Calculated properties

Q: What does DFT (PBE) give for hexagonal Co$_{3}$CeB$_{2}$ (P6/mmm)?
A: The lattice constant a is 5.037 Å and the lattice constant c is 3.017 Å.
In the lab, it shows a = 5.058 Å (298 K).

Task: estimate the r2SCAN0 result for delta-Er2S3 (P21/m).
Answer: lattice constant a 10.061 Å, lattice constant b 3.972 Å, lattice constant c 17.450 Å and cell angle β 98.65 degrees

Task: estimate the revPBE result for the lithium zinc nitride LiZnN (F$\bar{4}$3m, #216).
Answer: lattice constant a 4.965 Å
Measurements on it find a = 4.877 Å (C1_b, ordered).

Q: What does revPBE+D3 give for CoCO$_3$ (R$\bar{3}$c, #167) (remark: D3 may have made this false)?
A: The lattice constant a is 4.687 Å and the lattice constant c is 14.854 Å.
In experiments on CoCO3 (R-3c), a = 4.662, c = 14.955 Å (powder, X-ray diffraction).

Q: What does AM05 give for Ca$_4$LaO(BO$_3$)$_3$ (Cm, #8)?
A: The lattice constant a is 8.136 Å, the lattice constant b is 16.034 Å, the lattice constant c is 3.619 Å and the cell angle β is 101.41 degrees.
Experiment gives Ca4LaO(BO3)3 (Cm) a = 8.168, b = 16.081, c = 3.63 Å (X-ray diffraction, on the paper's own axes).

Q: What does optB88-vdW give for β-Ga$_2$O$_3$ (C2/m, #12)?
A: The lattice constant a is 12.386 Å, the lattice constant b is 3.077 Å, the lattice constant c is 5.864 Å and the cell angle β is 103.73 degrees.
In experiments on it, a = 12.21, b = 3.04, c = 5.8 Å (monoclinic beta, on the paper's own axes).

Q: What does OFR2 give for rock-salt CaSe (Fm-3m)?
A: The lattice constant a is 5.866 Å.
Experiment gives it a = 5.932 Å (B1).

Task: estimate the RPBE result for KAg$_2$SbS$_4$ (I$\bar{4}$2m, #121).
Answer: lattice constant a 6.864 Å and lattice constant c 9.661 Å
When it is measured, a = 6.886, c = 8.438 Å (crystal structure determination).

Q: What does revPBE+D3 give for Li$_2$WO$_3$(TeO$_3$) (P2$_1$/c, #14)?
A: The lattice constant a is 5.373 Å, the lattice constant b is 12.902 Å, the lattice constant c is 8.487 Å and the cell angle β is 125.15 degrees.

Task: estimate the HSE06 hybrid DFT result for ordered GaSn$_{0.5}$Ge$_{0.5}$S$_3$ (Fdd2, #43).
Answer: lattice constant a 7.247 Å, lattice constant b 45.634 Å and lattice constant c 11.991 Å
Experimentally, GaSn0.5Ge0.5S3 (Fdd2) has a = 7.229, b = 45.366, c = 11.607 Å (298 K, diffraction, on the paper's own axes).

Q: What does r2SCAN meta-GGA give for AlB2-type MnB$_2$ (P6/mmm, #191)?
A: The lattice constant a is 3.005 Å and the lattice constant c is 3.021 Å.
Experiment gives MnB2 (P6/mmm) a = 3.009, c = 3.037 Å (hexagonal).

Task: estimate the DFT-LDA result for orthorhombic PdS2 (Pbca).
Answer: lattice constant a 5.456 Å, lattice constant b 5.519 Å and lattice constant c 7.012 Å
Measurements on it find a = 5.46, b = 5.541, c = 7.531 Å (diffraction, on the paper's own axes).

Q: What does r2SCAN0 give for BaCuSeF (P4/nmm)?
A: The lattice constant a is 4.228 Å and the lattice constant c is 9.149 Å.
In the lab, BaCuSeF (P4/nmm) shows a = 4.239, c = 9.122 Å.

Task: estimate the rVV10 result for LaOBr (P4/nmm, #129).
Answer: lattice constant a 4.187 Å and lattice constant c 7.495 Å
Measurements on it find a = 4.145, c = 7.359 Å (PbFCl type).

Q: What does vdW-DF3-opt2 give for zircon-type ScPO4 (I41/amd)?
A: The lattice constant a is 6.589 Å and the lattice constant c is 5.811 Å.
In experiments on ScPO4 (I41/amd), a = 6.574, c = 5.791 Å (diffraction).

Q: What does LAK give for A15 Ti$_3$Ir (Pm$\bar{3}$n, #223)?
A: The lattice constant a is 5.058 Å.
In the lab, Ti3Ir (Pm-3n) shows a = 5.008 Å (A15).

Task: estimate the rVV10 result for Ti2Ag (I4/mmm).
Answer: lattice constant a 2.937 Å and lattice constant c 12.166 Å
In the lab, Ti2Ag (I4/mmm) shows a = 2.95 Å (MoSi2 type (C11b)).

Q: What does LAK give for the indium bromide InBr (Cmcm, #63)?
A: The lattice constant a is 4.640 Å, the lattice constant b is 13.216 Å and the lattice constant c is 4.834 Å.
Experimentally, it has a = 4.46, b = 12.39, c = 4.73 Å (diffraction, on the paper's own axes).

Task: estimate the optB86b-vdW result for vacancy-ordered double perovskite Rb2TeBr6 (Fm-3m).
Answer: lattice constant a 10.725 Å
When Rb2TeBr6 (Fm-3m) is measured, a = 10.713 Å (X-ray diffraction).

Q: What does vdW-DF2 give for α-MnAs?
A: The lattice constant a is 3.855 Å and the lattice constant c is 5.706 Å.
Measurements on MnAs (P63/mmc) find a = 3.724, c = 5.706 Å (α, NiAs type).

Task: estimate the revPBE result for hexagonal Laves phase HfAl$_2$.
Answer: lattice constant a 5.283 Å and lattice constant c 8.747 Å
Experimentally, it has a = 5.244 Å (MgZn2 type (C14)).

Task: estimate the HSE06+D3 result for Pb$_4$Ga$_4$GeS$_{12}$ (P$\bar{4}$2$_1$c, #114).
Answer: lattice constant a 12.555 Å and lattice constant c 5.999 Å
In experiments on Pb4Ga4GeS12 (P-421c), a = 12.673, c = 6.128 Å.

Q: What does r2SCAN+U give for pyrophanite (MnTiO$_3$)?
A: The lattice constant a is 5.143 Å and the lattice constant c is 14.290 Å.
When it is measured, a = 5.155, c = 14.18 Å (pyrophanite, ilmenite type, 298 K, X-ray diffraction).

Task: estimate the r2SCAN meta-GGA result for BiTeCl (P6$_3$mc, #186).
Answer: lattice constant a 4.285 Å and lattice constant c 13.113 Å
As measured, it has a = 4.245, c = 12.399 Å (hexagonal layered low-pressure phase, single crystal, single-crystal XRD).